Computed values

crystal & space group & case & functional & remark & result & measured \\
\hline
Ag$_{4}$FCl$_{3}$ & No. 123 & +1% biaxial strain in the (110) plane, other dimensions held & DFT (PBEsol) & - & electron band mass 0.28 mₑ & - \\
K2TaBiO6 & Fm-3m & on the lattice of K2TaNbO6 & r2SCAN meta-GGA & - & mean clamped-ion dielectric constant 4.708; directionally averaged long-wavelength refractive index 2.170; birefringence Δn (n$_{e}$ − n$_{o}$) 0.000 & - \\
ordered TaAs$_{0.5}$P$_{0.5}$ & No. 44 & -2.25% biaxial strain in the (001) plane & DFT (PBE) & - & electronic density of states near the Fermi level (within about 0.2 eV) 0.138 states/eV per atom; strain energy 19.42 meV/atom; mean in-plane stress σ$_{∥}$ (positive = tensile) -8.278 GPa & - \\
Tl & No. 194 & -1% biaxial strain in the (0001) plane & PET-OMAD-S (machine-learned potential) & - & cell volume per atom 28 Å³/atom & unstrained Tl (P63/mmc): volume 28.04 Å³/atom (5 K, diffraction) \\
Li6CoMnN4 & I222 & +0.75% biaxial strain in the (001) plane & DFT (PBEsol) & doubtful & calculated band-gap energy 0.0 eV & - \\
CHfSiO$_{6}$ & No. 1 & +3% biaxial strain in the (100) plane & PET-OMat-S+D3(BJ) (machine-learned potential) & - & strain energy 15.34 meV/atom; mean in-plane stress σ$_{∥}$ (positive = tensile) 6.377 GPa & - \\
Nb3TiN4 & P-6m2 & -2% biaxial strain in the (0001) plane & DFT (PBE) & - & cell volume per atom 10 Å³/atom & - \\
tetragonal PbTiO$_{3}$ & - & -1.5% uniaxial strain along [001] & GLLB-SC & doubtful & electron band mass 1.01 mₑ & - \\
Cd$_{4}$Hg$_{2}$STe$_{5}$ & No. 156 & - & DFT (PBE) & - & unit cell dimension a 4.617 Å; lattice parameter c 22.59 Å; density 6.056 g/cm^3; average distance from each atom to its closest neighbor 2.795 Å; distance from cadmium to the closest atom in its first coordination shell 2.564 Å; maximum first-shell Cd–neighbour separation r$_{max}$ 2.857 Å & - \\
orthorhombic perovskite LaScO$_{3}$ & - & - & DFT (PBEsol) & - & calculated band-gap energy 4.0 eV & band gap 6.0 eV (onset of optical conductivity) \\
SiC & P63/mmc & - & rVV10 & - & calculated smallest direct gap 1.718 eV & SiC (3C, F-43m): smallest direct gap 5.8 eV (X5v-X1c critical point transition, assigned with band calculation, reflectivity) \\
calcite-type AlBO$_{3}$ & - & -3% biaxial strain in the (0001) plane & DFT (PBEsol) & - & unit cell dimension a 4.343 Å; lattice parameter c 13.98 Å; density 3.744 g/cm^3; average distance from each atom to its closest neighbor 1.472 Å; distance from aluminum to the closest atom in its first coordination shell 1.891 Å; maximum first-shell Al–neighbour separation r$_{max}$ 1.891 Å & unstrained AlBO3 (R-3c): a = 4.464, c = 13.745 Å (diffraction) \\